Within HSE06 hybrid DFT, GeHf₄C₄Sn [I4̄, #82] (remark: doubtful: it includes the strain energy of another functional's geometry) is found to have a formation energy of 0.03 eV atom⁻¹. PbO₂ [I4₁/amd, #141] (biaxially strained by +2% in the (100) plane) was studied in WC, where its average DOS within approximately ±0.2 eV of the Fermi level equals 0.675 states/eV per atom, its strain energy E_s equals 7.397 meV per atom and its average in-plane normal stress (+ tensile, − compressive) equals 3.128 GPa. ZnAg₂SiSSe₃ [Cm, #8] (biaxially strained by +1.2% in the (001) plane) was studied in GGA-PBEsol, where its calculated direct band gap equals 0.670 eV. Rh₁₂Mn₂CrTi [I4/mmm, #139] was studied in r2SCAN meta-GGA, where its ρ equals 10.86 g cm⁻³, its ⟨d_NN⟩ equals 2.680 Å, its lattice parameter a equals 7.620 Å, its length of lattice vector c equals 7.606 Å and its average nearest-neighbor distance at the 12-coordinate Ti site equals 2.694 Å. Within r2SCAN meta-GGA, BiSbTe2Se2 [Cm] (at 0.5 GPa) is found to have a cell volume per atom of 33.4 Å3/atom. SnCaN₂ [P4/nmm, #129] was studied in DFT-LDA, where its calculated direct band gap equals 1.265 eV. Experiment gives SnCaN2 (R-3m) a band gap of 2.3 eV (UV-vis diffuse reflectance). Within GGA-PBEsol, Sn3S [P6322] is found to have a cell volume per atom of 26.5 Å3/atom. CsHgInCl6 [P312] was studied in GGA-PBEsol, where its cell volume per atom equals 33.6 Å3/atom. Within r2SCAN meta-GGA, Cu2SnTe3 [Cmc21] (+1% biaxial strain in the (001) plane) is found to have a distance from tellurium to the furthest atom in its first coordination sphere of 2.879 Å and an ε_⊥ (normal to the (001) plane) of -0.544 %. Within HSE06 hybrid DFT, In₅Cu₂ [C2/m, #12] is found to have an average DOS within approximately ±0.2 eV of the Fermi level of 0.330 states/eV per atom. Within r2SCAN+rVV10, Nb3Ir [Pm-3n] is found to have an average DOS within approximately ±0.2 eV of the Fermi level of 0.589 states/eV per atom. FeIr3 [P63/mmc] was studied in DFT-LDA (remark: not the ground state), where its average DOS within approximately ±0.2 eV of the Fermi level equals 1.284 states/eV per atom and its maximum atom-resolved spin moment equals 0.001 Bohr magnetons.